Simulation summary

LaAuBi2 (P4/nmm); r2SCAN; volume: 28.2 Å³ per atom
BaAg2Cu2S3 (Cmcm); r2SCAN; volume: 20.0 Å³ per atom
Mg2RuH6 (P-3); r2SCAN; volume: 10.9 Å³ per atom
N$_2$SnSr (R$\bar{3}$m, no. 166); r2SCAN+rVV10; volume: 14.3 Å³ per atom
BiI2Br (C2/m); r2SCAN+D4; volume: 41.8 Å³ per atom
La$_2$PbYb (P4/mmm, no. 123); r2SCAN; volume: 32.0 Å³ per atom
Na3OCl (Pm-3m); HSE06+D3; volume: 16.8 Å³ per atom [measured: volume = 18.18 Å³/atom (diffraction)]
B$_3$Ba$_2$BrS$_6$ (R32, no. 155); HSE06; volume: 28.9 Å³ per atom
AgBa2PF2 (P63/mmc); r2SCAN; volume: 23.1 Å³ per atom
BaGe$_2$Pd$_2$ (I4/mmm, no. 139); PBE; volume: 22.5 Å³ per atom
Ge2SeBr2 (R-3m); r2SCAN+rVV10; volume: 26.1 Å³ per atom
RbSbP2Se6 (P21); r2SCAN; volume: 30.0 Å³ per atom